1. Sr4AcAsSe4 (I4/mmm): HSE06 calculated bandgap energy 0.92 eV
2. Bi₃Hf₁₁Cs (#164): r²SCAN+rVV10 calculated bandgap energy 0.00 eV
3. Y5Ta2O12 (C2/m): r²SCAN+rVV10 calculated bandgap energy 0.00 eV
4. InNHF (#164): HSE06+D3 calculated bandgap energy 2.83 eV
5. GaS (#166): HSE06 calculated bandgap energy 2.67 eV; vs expt.: GaS (3-layer polytype, R-3m): band gap 2.55 eV (film, room-temperature photoluminescence)
6. VRa₂O₂N₂H (#62): HSE06 calculated bandgap energy 4.41 eV
7. V₁₆SnS₂₄ (#2): HSE06 calculated bandgap energy 0.47 eV
8. ordered BeSiSb₀.₅As₁.₅ (#51): HSE06 calculated bandgap energy 0.19 eV
9. Sr3GaTe4 (R-3m): r²SCAN calculated bandgap energy 1.44 eV
10. V₂O₅ (#9): r²SCAN calculated bandgap energy 1.90 eV; vs expt.: V2O5 (orthorhombic layered (Pmmn)): optical gap 2.3 eV (single crystal, 300 K, transmission EELS)
11. MgZnF4 (Cmmm): HSE06 calculated bandgap energy 7.55 eV
12. Bi₂MnTeO₁₄Se₂ (#163): HSE06 calculated bandgap energy 3.11 eV